## BiSb₃Se₆, atomically thin sheet
PBE0@PBE results
calculated smallest direct gap: 1.940 eV

## Rb₂SbNbO₆ (space group Fm3̄m)
r2SCAN meta-GGA results
remark: doubtful
calculated smallest direct gap: 2.525 eV

## Ge₄Si (space group I4̄m2)
PBEsol+SOC results
calculated smallest direct gap: 0.202 eV
lab value: Si0.2Ge0.8 (hexagonal (lonsdaleite, 2H) random alloy, P63/mmc): band gap 0.57 eV (nanostructure, 4 K, photoluminescence)

## Ge₂SeTe (space group P2₁/m), +3.6% shear strain between [010] and [100]
HSE06@PBE results
calculated smallest direct gap: 0.482 eV

## SnBi₄Te₇ (space group P3̄m1), +0.75% biaxial strain in the (0001) plane
HSE06@PBE results
remark: doubtful: the step to a band edge, which was taken from another method's bands, may not hold here
calculated smallest direct gap: 0.506 eV

## wurtzite InN (space group P63mc)
HSE06 hybrid DFT results
calculated smallest direct gap: 0.381 eV
lab value: band gap 0.7 eV (approximate)

## 2H epsilon-gallium selenide
GW (G0W0@PBE) results
calculated smallest direct gap: 1.665 eV
lab value: smallest direct gap 2.02 eV (2H epsilon layered hexagonal, 300 K, optical absorption)

## KNaSb₂O₆ (space group R3)
r2SCAN meta-GGA results
calculated smallest direct gap: 3.237 eV

## WMoS₂Se₂ (space group P6̄m2), -3% biaxial strain in the (0001) plane
HSE06@PBE results
calculated smallest direct gap: 1.986 eV
lab value: WMoS2Se2 (alloy, P63/mmc): optical gap 1.74 eV (nanostructure, UV-Vis absorbance)

## Al₂SeS, atomically thin sheet
PBE0@PBE results
calculated smallest direct gap: 4.146 eV

## InAl5P6 (space group Cm), on the lattice of GaAl5P6
DFT (PBE) results
calculated smallest direct gap: 1.910 eV

## AuSbSe₂ (space group P3m1)
BLYP results
remark: doubtful: the gap is so narrow that the bands may be crossed or inverted
calculated smallest direct gap: 0.101 eV

## Y₂CdP₂Br₂ (space group R3m), +0.75% biaxial strain in the (0001) plane
DFT (PBE) results
calculated smallest direct gap: 0.539 eV

## ZrSiC₂ (space group P6₃mc)
GW (G0W0@PBEsol) results
calculated smallest direct gap: 1.197 eV

## Na₂BiSbO₆ (space group R3)
r2SCAN meta-GGA results
calculated smallest direct gap: 2.259 eV

## TiSiO₄ (titanium orthosilicate) (space group P2/c), at 16 GPa
LDA (VWN) results
calculated smallest direct gap: 2.755 eV

## MgBrI (space group P3m1)
HSE06@PBE results
calculated smallest direct gap: 4.184 eV

## SbSI (antimony sulfoiodide) (space group Pnma)
HSE06 hybrid DFT results
calculated smallest direct gap: 2.289 eV
lab value: smallest direct gap 1.88 eV (paraelectric, along c, 298 K, E parallel to c, absorption edge)

## Sc₂In₃Al₂N₇ (space group R3m), +1% uniaxial strain along [0001]
r2SCAN meta-GGA results
calculated smallest direct gap: 2.388 eV

## W₂S₃Se (space group P3̄m1)
HSE06@PBE results
calculated smallest direct gap: 1.532 eV

## Zn2HfGeO6 (space group R3)
HSE06@PBE results
calculated smallest direct gap: 4.987 eV

## BaCaTi2O6 (space group P4/mmm)
HSEsol results
calculated smallest direct gap: 3.505 eV

## Cd₂SbI, atomically thin sheet
DFT (PBE) results
remark: doubtful: the gap is so narrow that the bands may be crossed or inverted
calculated smallest direct gap: 0.104 eV

## CdZn₃S₄ (space group P3m1), +4.5% shear strain between [0001] and [11-20]
HSE06@PBE results
calculated smallest direct gap: 2.480 eV
lab value: Cd0.25Zn0.75S (alloy, P63mc): band gap 3.2 eV (film, optical absorption)